Computed values

Calculations on Na$_3$LaCl$_6$ in No. 146 with PBEsol+SOC yield a volume of 27 Å³/atom.
With DFT (r2SCAN), we obtain for Ca$_2$Pd$_3$AgGa$_4$ in No. 115 (+0.5% (001) biaxial strain) a volume of 19 Å³/atom.
Calculations on S in No. 12 with rev-vdW-DF2 yield a volume of 21 Å³/atom. Experimentally, S (Fddd) has a volume of 26.15 Å³/atom (293 K, diffraction).
With SevenNet-l3i5 (machine-learned potential), we obtain for BaSrLa$_2$N$_2$O$_2$ in No. 160 (R3m ordering, 30% unlike pairs) a volume of 19 Å³/atom.
With DFT (r2SCAN), we obtain for Ir$_7$Ni$_2$ in No. 162 a volume of 14 Å³/atom.
Calculations on La$_4$Cu$_4$As$_3$P in No. 44 with DFT (r2SCAN) yield a volume of 21 Å³/atom.
Calculations on MgNbNi2 in Fm-3m with DFT (r2SCAN) yield a volume of 14 Å³/atom.
With r2SCAN+rVV10, we obtain for beta-FeSi$_2$ (external pressure of 4 GPa) a volume of 12 Å³/atom. Experiment gives FeSi2 (Cmce) at ambient pressure a volume of 12.54 Å³/atom (diffraction).
With vdW-DF3-opt2, we obtain for HfMn$_2$P$_2$ in No. 139 a volume of 13 Å³/atom.
With DFT (PBEsol), we obtain for Sc$_3$Pd$_4$Zn$_2$ in No. 12 a volume of 16 Å³/atom.
Calculations on CdS in No. 160 with Stillinger-Weber (force field) yield a volume of 25 Å³/atom. In experiments on CdS (F-43m), the volume is 24.81 Å³/atom (diffraction).
Calculations on CdGa$_3$ in No. 65 with SevenNet-0 (machine-learned potential) yield a volume of 20 Å³/atom.
Calculations on MgSc$_2$Fe in No. 123 with DFT-LDA yield a volume of 18 Å³/atom.
Calculations on Pb$_3$SnSSe$_3$ in No. 8 with MACE-MPA-0 (machine-learned potential) yield a volume of 29 Å³/atom.
With PET-MAD-S 1.6 (machine-learned potential), we obtain for ordered In$_{0.5}$Al$_{0.5}$Te in No. 140 (relaxed from I4/mcm) a volume of 31 Å³/atom.
With vdW-DF2, we obtain for Al5N4P in I-4m2 a volume of 13 Å³/atom.
Calculations on Ga$_5$B$_2$P$_4$Sb$_3$ in No. 160 with MACE-MPA-0 (machine-learned potential) yield a volume of 21 Å³/atom.
Calculations on HfSn2SiO8 in Pmmm with hybrid DFT (HSE06) yield a volume of 11 Å³/atom.
Calculations on BiNi$_2$GaO$_6$ in No. 146 (-2.4% (11-20) biaxial strain) with MACE-MPA-0 (machine-learned potential) yield a volume of 11 Å³/atom.
Calculations on Pb$_2$RuTaO$_6$ in No. 123 with DFT (PBEsol) yield a volume of 13 Å³/atom.
Calculations on TiPtS$_4$ in No. 10 (external pressure of 1.5 GPa) with rev-vdW-DF2 yield a volume of 18 Å³/atom.
With BEEF-vdW, we obtain for Ca2Au3Ga in R-3m a volume of 22 Å³/atom.
Calculations on Hg$_2$SnS$_2$Te in No. 139 (external pressure of 4.5 GPa) with DFT (r2SCAN) yield a volume of 23 Å³/atom.
Calculations on CaSnBi$_2$O$_8$ in No. 65 with MACE-MPA-0+D3(BJ) (machine-learned potential) yield a volume of 14 Å³/atom.